Computed values

Compound; Symmetry; System; Method; Remark; Result; lab value
Pb2Ag2ScCa; P-3m1; -; PBEsol; -; "elastic stiffness constant C33 57.55 GPa; elastic stiffness constant C44 23.20 GPa; Poisson's ratio (Voigt–Reuss–Hill average) 0.310; longitudinal wave velocity of the polycrystalline aggregate 3.175 km s⁻¹; transverse wave speed cT in a polycrystalline solid 1.666 km s⁻¹; ΘD (elastic) 193.6 K"; -
Y2ZnSb4; P-4m2; -; r²SCAN; -; "basal-plane resistivity due to electron-phonon scattering at 300 K 18.45 μΩ cm; c-axis resistivity due to electron-phonon scattering at 300 K 106.9 μΩ cm; λep 0.395; electronic MFP λe (T = 300 K) 8.790 nm"; -
Sn4CO; P2/m; -; PBEsol; without LO-TO splitting; highest Γ-point phonon frequency 406 cm-1; -
Al3N2As; P3m1; on the lattice of Ga3N2As; r²SCAN; without LO-TO splitting; highest Γ-point phonon frequency 740 cm-1; -
BaVBiO6; P312; -; PBEsol; -; computed direct gap Eg,dir 1.044 eV; -
AlRhMo6; Pm-3; -; PET-MAD-S 1.6 (machine-learned potential); -; ΔEf -0.18 eV/atom; -
AlIn3P2As2; P3m1; -3% uniaxial strain along [1-100]; RS-DDH+SOC; -; computed direct gap Eg,dir 0.851 eV; -
CdCa4SrSe6; C2/m; -; PBEsol; -; static relative permittivity 16.2; -
CdSiN2; I-42d; at 15 GPa; r²SCAN; -; "softest optical mode frequency at q = 0 (negative if unstable) 135.2 cm-1; average ε∞ 5.186; n_avg (long-wavelength limit, mean over directions) 2.277; refractive index difference ne − no -0.058"; -
InSe; C2/m; -4.5% uniaxial strain along [001]; vdW-DF2; -; softest optical mode frequency at q = 0 (negative if unstable) 51.15 cm-1; -
molybdenum disilicide; P4/mmm; -; rev-vdW-DF2; doubtful; ⟨vF⟩ 6.212 10⁵ m/s; -
Zn5Cd2S4Se3; R3m; -; PBEsol; -; "hole conductivity effective mass (directional harmonic mean) 0.386 mₑ; shear modulus (VRH average) 25.17 GPa; Hill-averaged Young's modulus 66.99 GPa; elastic stiffness constant C11 99.20 GPa; elastic stiffness constant C12 49.67 GPa"; -
hexagonal lithium peroxide; -; -0.8% biaxial strain in the (10-10) plane; r²SCAN; -; "strain energy 0.908 meV atom⁻¹; avg. in-plane stress (+ = tension) -1.604 GPa"; -
NiTi2; I4/mmm; -; PBEsol; -; average volume per atom 14.1 A^3/atom; NiTi2 (Fd-3m): volume 15.11 Å³/atom (diffraction)
PbAg2MgSe4; I-42m; -; LAK; -; electronic DOS in a window of about ±0.2 eV centered on the Fermi energy 0.077 states/eV per atom; -
NiHg; Pm-3m; -2.25% biaxial strain in the (001) plane; HSE06; -; computed band gap Eg 0.00 eV; -
fcc calcium; -; -; LDA; -; computed band gap Eg 0.00 eV; band gap 0 eV (a metal, no gap)
Bi2AlGa; R3m; -; r²SCAN; -; softest optical mode frequency at q = 0 (negative if unstable) 33.76 cm-1; -
SnAlLa2; Amm2; -; TPSS; doubtful: it includes the strain energy of another functional's geometry; ΔEf -0.61 eV/atom; -
Pt2TaZn; Pmm2; -; LDA; -; "electronic DOS in a window of about ±0.2 eV centered on the Fermi energy 0.564 states/eV per atom; ⟨vF⟩ 4.670 10⁵ m/s"; -
Sr3HgF8; Pm-3m; -; PBEsol; -; ΔEf -3.32 eV/atom; -
PbGe3Si; Imm2; -; r²SCAN; -; average volume per atom 25.4 A^3/atom; -
Bi2Sb2S3Te3; R-3m; -; rVV10; -; softest optical mode frequency at q = 0 (negative if unstable) 18.02 cm-1; -
cubic aluminum nitride; F-43m; -; HSE06; -; computed direct gap Eg,dir 5.603 eV; AlN (F-43m): smallest direct gap 5.93 eV (film, spectroscopic ellipsometry)